First-principles data

monoclinic SnGe3Se4 (space group Pm, monoclinic) / rev-vdW-DF2 / minimum first-shell distance around Ge 2.562 angstrom / largest Ge–ligand distance in the first coordination shell 2.629 angstrom
hexagonal TaTiN2 (space group P-6, hexagonal), biaxial ε_∥ = -0.75%, (0001) plane / PBEsol / lattice parameter along the a axis 5.074 angstrom / lattice constant c 5.692 angstrom / crystallographic density D_x 10.08 g/cm^3 / mean distance to the closest neighbouring atom 2.046 angstrom / minimum first-shell distance around Ti 2.097 angstrom / largest Ti–ligand distance in the first coordination shell 2.112 angstrom
tetragonal MnFeSe2 (space group P-4m2, tetragonal) / LDA / net magnetic moment μ 0.68 Bohr magnetons per atom
rhombohedral PdNi (space group R-3m, rhombohedral), biaxial ε_∥ = -1%, (0001) plane / WC / density of electronic states g(E) within roughly 0.2 eV on either side of the Fermi level 1.588 states/eV per atom / Fermi-surface average of v_F 2.917 10⁵ m/s / spin polarization near the Fermi level -77.73 % / largest local spin magnetic moment μ_spin 0.803 μ_B / strain energy per atom 2.853 meV atom⁻¹ / average in-plane normal stress (+ tensile, − compressive) -3.541 GPa
trigonal MoSi3C4 (space group P3m1, trigonal) / PBE / atomic volume 11.1 Å³/atom
Fe2O3 (space group R-3c) / rigid-ion Morse (force field) / atomic volume 9.5 Å³/atom [experiment: volume 10.09 Å³/atom (diffraction)]
tetragonal TiNbRu4Al2 (space group P4/mmm, tetragonal) / r2SCAN / lattice parameter along the a axis 4.316 angstrom / lattice constant c 6.108 angstrom / crystallographic density D_x 8.741 g/cm^3 / mean distance to the closest neighbouring atom 2.640 angstrom / minimum first-shell distance around Al 2.636 angstrom / largest Al–ligand distance in the first coordination shell 2.652 angstrom
monoclinic La2YScO6 (space group Pm, monoclinic) / PBE (remark: doubtful) / directionally averaged hole effective mass (harmonic mean) 2.671 mₑ
tetragonal Ta2WRu (space group P4/mmm, tetragonal), +1.5% strain applied along the [110] axis / PET-OMat-S (machine-learned potential) / strain energy per atom 3.038 meV atom⁻¹ / longitudinal stress in uniaxial tension (+) or compression (−) 3.947 GPa
rhombohedral CdSn2As2 (space group R-3m, rhombohedral) / PET-MAD-S 1.6 (machine-learned potential) / arithmetic mean of the Voigt and Reuss shear moduli 15.27 GPa / Hill-averaged Young's modulus 41.53 GPa / elastic constant C11 88.56 GPa / elastic constant C12 35.11 GPa / elastic constant C13 33.58 GPa / elastic constant C33 67.24 GPa
tetragonal YSc2InAs4 (space group I4/mmm, tetragonal) / PET-MAD-S 1.6 (machine-learned potential) / atomic volume 22.5 Å³/atom
monoclinic CdSn5S6 (space group Pm, monoclinic), biaxial ε_∥ = -0.75%, (010) plane / r2SCAN+rVV10 / lattice parameter along the a axis 5.909 angstrom / lattice parameter b 4.016 angstrom / lattice constant c 11.99 angstrom / crystallographic density D_x 5.312 g/cm^3 / mean distance to the closest neighbouring atom 2.616 angstrom / minimum first-shell distance around S 2.556 angstrom
Na2CoSe2O8 (space group C2/c) / PBE+U / atomic volume 14.2 Å³/atom
monoclinic HfZr2SiO8 (space group C2/m, monoclinic), -1% strain applied along the [100] axis / PBEsol (remark: doubtful) / conduction-band effective mass 0.68 mₑ
orthorhombic WMoO6 (space group Imma, orthorhombic), +3.6% strain applied along the [001] axis / PBE (remark: doubtful: the gap is so narrow that the bands may be crossed or inverted) / theoretical band-gap energy 0.13 eV
cubic MgAg2Cd (space group Fm-3m, cubic) / PBE+D3(BJ) / density of electronic states g(E) within roughly 0.2 eV on either side of the Fermi level 0.271 states/eV per atom / Fermi-surface average of v_F 13.67 10⁵ m/s